Simulation summary

With r²SCAN, we obtain for trigonal Al1 Ga1 In1 P3 (space group No. 156) a mean electron effective mass of 0.15 electron masses. With r2SCAN+rVV10, we obtain for rhombohedral Cr1 Cu1 Se2 (space group No. 160) (at 10 gigapascals) a net magnetic moment of 0.75 μB per atom. Calculations on MgCdZn2S4 (space group P3m1) with GGA-PBEsol yield a bulk modulus of 67 GPa. Calculations on Ca5Se4Te (space group Immm) with DD-r2SCANH yield a calculated band gap of 3.23 eV. Calculations on tetragonal Ni2 Pt1 Sc3 (space group No. 123) with MACE-MPA-0 (machine-learned potential) yield a formation energy of -0.75 eV per atom. With r2SCAN+SOC, we obtain for orthorhombic O2 S1 W1 (space group No. 65) a volume of 18.2 Å³ per atom. Calculations on HfCoV2Ge2 (space group I4mm) with r2SCAN+rVV10 yield a density of states within about 0.4 eV of the Fermi level of 0.823 states/eV per atom. With GGA-PBEsol, we obtain for tetragonal Cd1 K2 O4 Ti1 (space group No. 82) a shear modulus (Hill average) of 12.53 GPa, a Young's modulus (Hill average) of 34.32 GPa, an elastic constant C11 of 98.61 GPa, an elastic constant C12 of 36.03 GPa and an elastic constant C13 of 46.39 GPa. Calculations on orthorhombic Mo2 N1 Zr1 (space group No. 65) with GGA-PBEsol yield a density of states within about 0.2 eV of the Fermi level of 0.840 states/eV per atom and a mean Fermi velocity of 3.319 10⁵ m/s. With r²SCAN, we obtain for tetragonal PtS (-1.5% uniaxial strain parallel to [100]) a lowest optical phonon at the zone centre (negative if imaginary) of 108.5 cm⁻¹. Calculations on HfPt2Si2 (space group I4/mmm) with optB88-vdW yield a density of states within about 0.2 eV of the Fermi level of 0.504 states/eV per atom. With GGA-PBEsol, we obtain for tetragonal Li4 Rb4 Se1 Te3 (space group No. 107) a static dielectric constant of 8.8. Calculations on tetragonal Ag1 Cu1 Se4 Si1 Zn1 (space group No. 82) with PET-OMat-S (machine-learned potential) yield a volume of 23.4 Å³ per atom. With SCAN0, we obtain for layered LCO (space group R-3m, rhombohedral) (uniaxially strained by +2.4% along [1-100]) a calculated smallest direct gap of 5.881 eV. Calculations on Ta2CoAl3 (space group R-3m) (+0.5% uniaxial strain along [11-20]) with HSE yield a density of states within about 0.2 eV of the Fermi level of 0.549 states/eV per atom, an energy relative to the unstrained cell of 0.264 meV/atom and a uniaxial stress, positive in tension of 1.180 GPa. With r²SCAN, we obtain for BeO (space group Pm-3n) a volume of 8.4 Å³ per atom. Measurements on BeO (P63mc) find a volume of 6.90 Å³/atom (diffraction). With WC, we obtain for orthorhombic B4 Fe2 Ni4 Pd1 Pt1 (space group No. 38) a net magnetic moment of 0.35 μB per atom. Calculations on AuIn2 (space group Fm-3m) with LDA (remark: without LO-TO splitting) yield a highest zone-center phonon frequency of 129 cm⁻¹. Calculations on monoclinic Be1 Cd3 S1 Te3 (space group No. 8) (lattice fixed to that of BeZn<sub>3</sub>Te<sub>3</sub>S) with GGA-PBEsol (remark: doubtful) yield a mean electronic relative permittivity of 8.758 and a long-wavelength refractive index (mean over directions) of 2.959. Calculations on tetragonal Al2 Cd1 Te4 (space group No. 125) with GGA-PBEsol yield a volume of 29.3 Å³ per atom. Calculations on ringwoodite (Mg<sub>2</sub>SiO<sub>4</sub>) with optPBE-vdW yield a volume of 9.6 Å³ per atom. Experimentally, Mg2SiO4 (Fd-3m) has a volume of 9.36 Å³/atom (diffraction). With r²SCAN, we obtain for monoclinic Al1 Cs1 Cu1 F6 (space group No. 5) (lattice fixed to that of CsAgAlF<sub>6</sub>) a largest spin moment on one atom of 0.786 μB. With TASK, we obtain for Al4N3P (space group Pm) a mean electron effective mass of 0.29 electron masses. Calculations on V2CrFe (space group C2) with MACE-MPA-0 (machine-learned potential) yield a highest zone-centre vibration of the computed cell of 275.1 cm⁻¹.